RbK2ScCl6 in R-3 | r2SCAN | maximum zone-centre vibrational frequency of the computational cell: 281.8 cm-1 | alloy formation enthalpy from the R-3 parent compounds K3ScCl6 and Rb3ScCl6: 8.916 meV/atom
ZnSc2O in R3m | PBEsol | bulk resistivity × MFP, directional mean: 14.17 10⁻¹⁶ Ω m² | basal-plane ρλ: 11.90 10⁻¹⁶ Ω m² | (ρλ)_c: 22.94 10⁻¹⁶ Ω m² | ν_VRH: 0.380 | vL (polycrystal): 5.424 km s⁻¹ | polycrystalline transverse sound velocity: 2.389 km s⁻¹
MgCdZnO3 in P63mc | PBEsol | bulk elastic modulus: 117 GPa
Y6InBiO2 in Fm-3m | PBEsol (remark: without LO-TO splitting) | maximum zone-center phonon frequency (no LO-TO splitting): 381 cm-1
cubic perovskite SrFeO3 in Pm-3m, +3% uniaxial deformation along [001] | r²SCAN+rVV10 | density of states N(E) averaged over approximately EF ± 0.2 eV: 0.163 states/eV per atom | spin polarisation in the vicinity of the Fermi level: 18.34 % | largest single-site spin moment (m_max): 3.376 Bohr magnetons | E_strained − E_unstrained: 5.662 meV/atom | uniaxial stress (+ tensile, − compressive): 5.620 GPa [measured: unstrained SrFeO3 (perovskite, Pm-3m): ordered moment 2.7 μB (for Fe, 77 K, helical spin structure)]
MgZnSi2As4 in Pc | HSE06 | theoretical energy gap: 1.85 eV
Sc2AsTe in P63/mmc, ε_biax = -3% in the (0001) plane | WC | density of states N(E) averaged over approximately EF ± 0.2 eV: 0.523 states/eV per atom
K2NiF4-type Ba2SnO4, +2% uniaxial deformation along [110] | PBEsol | static relative permittivity: 21.3
LiCu2SbS4 in I-42m, with the lattice vectors of LiCu2BiS4 | r2SCAN | nearest-neighbor distance averaged over all atoms: 2.355 Å | mean Sb-site bond distance (CN = 4): 2.422 Å
ZrSSe in P63mc | rev-vdW-DF2 | E_f: -1.55 eV atom⁻¹
TiV3Ru4 in P4/mmm | PBEsol | lowest zone-center optical phonon frequency (negative if imaginary): 109.6 cm-1
Al5N2P3 in R3m, with the lattice vectors of Ga5N2P3 | evGW@r²SCAN | theoretical minimum direct energy gap: 1.341 eV
NiAs-type MgTe in P63/mmc, sheared by +1.5% between the [1-100] and [11-20] axes | LDA | static relative permittivity: 18.9 [measured: unstrained MgTe (β, wurtzite, P63mc): static permittivity 6.1]
V6AlZn in Amm2, with the lattice vectors of V6AlSn | r2SCAN | density of states N(E) averaged over approximately EF ± 0.2 eV: 0.950 states/eV per atom
Ba2TlTaO6 in Fm-3m | SCAN+rVV10 | theoretical energy gap: 2.85 eV
chi-WCo3 | PBEsol (remark: without LO-TO splitting) | maximum zone-center phonon frequency (no LO-TO splitting): 310 cm-1
alpha-ZnP2 in P43212, -0.75% uniaxial strain along [001] | HSE06 | theoretical energy gap: 2.17 eV [measured: unstrained ZnP2 (P41212): band gap 2.18 eV (single crystal, 293 K)]
ordered W0.25Mo0.75Te2 in Imm2, ε_biax = -1.5% in the (010) plane | rVV10 | E_strained − E_unstrained: 5.259 meV/atom | ⟨σ∥⟩ (tension positive): -2.149 GPa
MgCd2ZnSTe3 in Amm2 | PET-OMat-S (machine-learned potential) | arithmetic mean of the Voigt and Reuss shear moduli: 14.34 GPa | VRH Young's modulus: 38.22 GPa | ν_VRH: 0.333 | vL (polycrystal): 3.447 km s⁻¹ | polycrystalline transverse sound velocity: 1.727 km s⁻¹ | elastic Debye temperature θD: 182.6 K
ordered WS1.5Te0.5 in P3m1, +2% [11-20] uniaxial strain, lateral dimensions fixed | vdW-DF2 | E_strained − E_unstrained: 4.353 meV/atom | uniaxial stress (+ tensile, − compressive): 2.967 GPa
InAlPAs in Pmm2, ε_biax = -1.2% in the (010) plane | r2SCAN | E_strained − E_unstrained: 3.238 meV/atom | ⟨σ∥⟩ (tension positive): -1.791 GPa
RuRhAl in Cmcm | r2SCAN (remark: without LO-TO splitting) | maximum zone-center phonon frequency (no LO-TO splitting): 352 cm-1
tetragonal zircon BiVO4, ε_biax = +1.5% in the (001) plane | PBEsol | E_strained − E_unstrained: 3.511 meV/atom | ⟨σ∥⟩ (tension positive): 2.527 GPa
In2Se in P-3m1, with the lattice vectors of In2Te | HSE12s | theoretical energy gap: 0.00 eV
Pb5C4Ge in I-4m2, ε_biax = -0.5% in the (001) plane | r2SCAN (remark: without LO-TO splitting) | maximum zone-center phonon frequency (no LO-TO splitting): 515 cm-1
PoCl in C2/m | LDA (remark: doubtful: it relaxed to a cell whose proportions differ from the given one's by over 8%) | V/N: 27.9 Å³ per atom
Mg3ScAg4 in P4/mmm | PBEsol | lowest zone-center optical phonon frequency (negative if imaginary): 46.44 cm-1 | phonon-induced electrical resistivity parallel to the basal plane at room temperature: 12.00 μΩ-cm | ρph(300 K) along c: 10.31 μΩ-cm | electron-phonon coupling constant λ: 0.298 | electronic MFP λe (T = 300 K): 9.920 nm
Be3ZnSe4 in P-43m, ε_biax = +1.5% in the (110) plane | mTASK | theoretical minimum direct energy gap: 4.280 eV
Na2Ga2OSe3 in C2 | r2SCAN | cell length a: 10.43 Å | cell parameter along the b axis: 6.385 Å | unit-cell parameter c: 6.149 Å | D_calc: 4.082 g/cm³ | nearest-neighbor distance averaged over all atoms: 2.199 Å | conventional-cell β: 119.5 deg
K3OBr in P4/mbm | PBEsol | V/N: 27.6 Å³ per atom
HfVGe in P4/nmm | HSE06 | theoretical energy gap: 0.00 eV
Mg2Zn3S3Se2 in R3m | HSE06 (remark: doubtful: it includes the strain energy of another functional's geometry) | E_f: -1.10 eV atom⁻¹